Simulation summary

At the TASK level, Mo$_{2}$SnS$_{6}$ (space group No. 156) shows a computed widest gap near the Fermi level of 0.279 eV and a computed gap between filled and empty levels of 0.279 eV.
At the r2SCAN level, Au$_{3}$CuIn$_{2}$Sn$_{6}$(10$\bar{1}$0) surface (space group No. 164) (7.6 Å slab) shows a work function of 4.23 eV.
According to HSE06, RbICl$_{6}$ (space group No. 166) has a computed band gap of 2.87 eV.
At the r2SCAN level, Ti$_{3}$VO$_{8}$ (space group No. 21) shows a volume of 11.3 Å³/atom.
At the SevenNet-l3i5 (machine-learned potential) level, CaPtSi(010) surface (space group No. 62) (4.3 Å slab) shows a surface energy of 0.67 J/m2.
According to HSE06, the neutral Au$_\text{Pd}$ defect in ScPdAuZn (space group No. 216) (32-atom supercell, elemental reference states) (remark: doubtful: it includes the strain energy of another functional's geometry) has a formation energy of 0.62 eV.
According to PBEsol, the (100) surface of Ba2ZnBi2 (space group Cmc21) (4.9 Å film) has a mean distance to the nearest neighbour of 2.956 Å, a distance between the film's outermost nuclei of 7.266 Å and a shortest distance between two atoms of 2.705 Å.
At the MACE-MPA-0 (machine-learned potential) level, ordered Ba$_{0.5}$Sr$_{0.5}$CuO$_{2}$ (space group No. 2) shows a bulk modulus of 84 GPa.
According to SOGGA11, IrRh$_{3}$Al$_{12}$ (space group No. 44) has a formation energy of -0.74 eV/atom.
According to LDA, Zr$_{3}$Rh$_{2}$NiGa$_{3}$(10$\bar{1}$0) surface (space group No. 189) (18.5 Å slab) has a density of states within about 0.2 eV of the Fermi level of 0.641 states/eV per atom.
At the r2SCAN+SOC level, Ca$_{6}$PdAu$_{5}$ (space group No. 65) shows a density of states within about 0.4 eV of the Fermi level of 0.521 states/eV per atom.
At the TM level, La2Zn4GaAl3 (space group P-4m2) shows a density of states within about 0.4 eV of the Fermi level of 0.307 states/eV per atom.
At the PET-OMat-S (machine-learned potential) level, the W$_\text{Fe}$ defect in alpha-iron (1 out of 32) shows a substitution energy of 0.08 eV.
At the HSE06 level, a thin film exposing the (101) face of TiAg (approx. thickness 14 Å, Au instead of the outermost Ag) shows a computed band gap of 0.00 eV.
According to HSE06, VCu$_{3}$O$_{6}$ (space group No. 36) has a formation energy of -1.19 eV/atom.
According to PBEsol, HfFe$_{2}$Ge(110) surface (space group No. 225) (16.7 Å slab) (remark: doubtful) has a magnetic moment of 0.06 μB/atom.
According to LDA, the Te$_\text{Cl}$ defect in Sb$_{4}$O$_{5}$Cl$_{2}$ (space group No. 14) (1 out of 8) has a computed widest gap near the Fermi level of 1.833 eV and a computed gap between filled and empty levels of 0.080 eV. Experiment gives undoped Sb4O5Cl2 (monoclinic, P21/c) a band gap of 3.37 eV (powder, UV-vis diffuse reflectance).
According to HSE06, CoPt$_{2}$O$_{6}$(10$\bar{1}$1) surface (space group No. 162) (12.0 Å slab) has an ionization potential of 5.94 eV.
According to r2SCAN, Sc$_{3}$CuZn$_{3}$Si$_{2}$ (space group No. 189) has a lattice constant a of 6.439 Å, a lattice constant c of 4.048 Å, a density of 5.149 g/cm³, a mean distance to the nearest neighbour of 2.580 Å and a shortest distance between two atoms of 2.505 Å.
At the BEEF-vdW level, MnCoGa$_{2}$ (space group No. 123) shows a density of states within about 0.4 eV of the Fermi level of 0.524 states/eV per atom, a spin polarisation near the Fermi level of -17.72 % and a largest spin moment on one atom of 2.424 μB.
According to rSCAN, GeSc$_{2}$Te$_{4}$(100) surface (space group No. 119) (8.7 Å slab) has an electron affinity of 4.20 eV.
According to r2SCAN+rVV10, Sc3AsTe (space group P21/m) has a formation energy of -1.21 eV/atom.
According to r2SCAN0, a neutral I vacancy (next to 2 Ag) in BaAgI3 (space group C2/m) (30-atom cell) (remark: doubtful) has a net spin moment of the cell of 1 μB.
At the r2SCAN level, the N$_\text{O}$ defect in calcium zirconate (space group No. 148) (1 out of 18) shows a net spin moment of the cell of 1 μB and a largest spin moment on one atom of 0.709 μB.